Simulation summary

| Formula | Symmetry | Case | experiment | Theory | Remark | Result |
|---|---|---|---|---|---|---|
| barium aluminum niobate | Pmm2, #25 | - | - | PET-OMat-S (machine-learned potential) | - | volume 13.3 Å³/atom |
| PdTeSe | P3m1, #156 | - | - | DFT (PBEsol) | - | lattice constant a 3.902 Å; lattice constant c 4.862 Å |
| 1T-SnSSe | - | two-dimensional structure, 3 layers thick | - | HSE06@PBE | doubtful | ionization energy 6.83 eV |
| silver selenate | Fddd, #70 | - | - | mBJ | - | computed band gap 2.32 eV |
| InNiCoZr2 | Cmmm, #65 | - | - | r2SCAN meta-GGA | - | density of states within about 0.4 eV of the Fermi level 0.662 states/eV per atom |
| Cd2SeTe | P3m1 | (11-20) surface, 4.4 Å film | - | DFT-LDA | - | computed band gap 2.17 eV |
| HZO | - | slab cut parallel to the (001) plane, thickness ≈ 8 Å, indexed as {101} in the underlying tetragonal cell, S substituted for the outermost O | - | HSE06@PBE | - | computed smallest direct gap 3.407 eV |
| Ni | Fm-3m | - | ordered moment 0.6 μB (for Ni, reduced to saturation at 0 K) | revTPSS | - | density of states within about 0.4 eV of the Fermi level 1.359 states/eV per atom; spin polarisation near the Fermi level -67.01 %; largest spin moment on one atom 0.623 μB |
| α-Ga2O3 | R-3c | - | band gap 5.1 eV (α, corundum) | r2SCAN meta-GGA | - | computed band gap 3.41 eV |
| Sn2CuAu | Imm2, #44 | (010) surface, 5.3 Å thick film | - | r2SCAN meta-GGA | - | density of states within about 0.2 eV of the Fermi level 0.579 states/eV per atom |
| InBiSb4Se6Te3 | - | sheet | - | DFT (PBE) | doubtful: it includes the strain energy of another functional's geometry | energy of mixing from Bi2Sb4Se6Te3 and In2Sb4Se6Te3 as such sheets 1.908 meV/atom |
| AlGa | C2/m, #12 | (100) surface, 9.5 Å thick film | - | PET-OMAD-S (machine-learned potential) | - | surface energy 0.68 J/m2 |
| W3MoS8 | Imm2 | - | - | PBE+D3(BJ) | - | lattice constant a 3.153 Å; lattice constant b 24.25 Å; lattice constant c 5.462 Å; density 7.187 g/cm³; mean distance to the nearest neighbour 2.405 Å; mean distance from S to its 3 nearest neighbours 2.405 Å |
| CrKRbCsF6 | F-43m, #216 | neutral Cs-on-Rb antisite defect, 40-atom supercell, elemental reference states | - | DFT (PBEsol) | - | defect formation energy -0.16 eV |
| CsGaRe2O6 | P4/mmm | Nb substituting for Re, 1 in 6 | - | DFT (PBEsol) | - | lattice constant a 5.915 Å; lattice constant c 3.801 Å; mean distance from the doped site to its 6 nearest neighbours 2.054 Å; change in volume per atom 0.648 % |
| IGZO | R3m, #160 | (11-20) surface, 8.4 Å thick film | - | r2SCAN meta-GGA | doubtful: the cell's symmetry or starting geometry may have kept it from a lower structure | ionization energy 6.23 eV |
| B6AsN5 | P31m | - | - | GFN1-xTB (tight binding) | - | volume 7.1 Å³/atom |
| VGaGe2 | P3m1, #156 | - | - | PET-OMat-S (machine-learned potential) | - | energy of formation 0.11 eV/atom |
| Ti6ZrHfSi8 | Cmmm, #65 | - | - | DFT (PBEsol) | - | energy of formation -0.59 eV/atom |
| AlIn2Sc2N5 | Imm2, #44 | - | - | DFT (PBE) | - | energy of formation -0.78 eV/atom |
| TiMoSe4 | P-6m2 | neutral Ti vacancy, 24-atom cell | - | PBE+D3(BJ) | - | mean outward shift of the defect site's first shell of neighbours -0.013 Å; largest shift of a host atom 0.054 Å |
| AlZr2C MAX phase | - | neutral Zr-on-Al antisite defect, 32-atom supercell, elemental reference states | - | r2SCAN meta-GGA | - | defect formation energy 1.00 eV |
| ZrTiSrBaO6 | F-43m, #216 | - | - | PBE0 | - | computed widest gap near the Fermi level 4.636 eV; computed gap between filled and empty levels 4.636 eV |
| lanthanum bismuthide | - | slab cut parallel to the (001) plane, ~10 Å thick, outermost La replaced by Y | - | HSE06 hybrid DFT | - | work function 4.12 eV |
| Ga4P2AsSb | R3m, #160 | (11-20) surface, 8.1 Å thick film | - | MACE-MPA-0 (machine-learned potential) | - | surface energy 0.50 J/m2 |
| cubic barium stannate | Pm-3m, #221 | neutral missing Sn atom, 40-atom supercell, elemental reference states | - | PBE+D3(BJ) | doubtful: it includes the strain energy of another functional's geometry | defect formation energy 10.10 eV |
| Ni4Si3Ge | Pm | - | - | r2SCAN meta-GGA | - | density of states within about 0.4 eV of the Fermi level 0.279 states/eV per atom |
| Al3N2P | P3m1, #156 | neutral interstitial Li atom, periodic cell with 24 atoms | - | revPBE | - | density of states within about 0.4 eV of the Fermi level 0.125 states/eV per atom |
| SrBa3 | Fm-3m, #225 | (110) surface, 3.4 Å thick film | - | DFT (PBEsol) | - | work function 2.40 eV |
| FeNi2 | P2/m | (001) surface, 12.1 Å film | - | DFT (PBEsol) | - | mean distance to the nearest neighbour 2.437 Å; distance between the film's outermost nuclei 10.09 Å; shortest distance between two atoms 2.414 Å |
| magnesium oxide | Fm-3m, #225 | (001) surface, 8.5 Å thick film | surface energy 1.2 J/m² (rock-salt, (001) face) | DFT (PBE) | - | surface energy 0.88 J/m2 |
| SnGeSb4Se8 | Cm, #8 | two-dimensional structure, 1-layer slab | - | PBE+D3(BJ) | - | cleavage energy 0.44 J/m2 |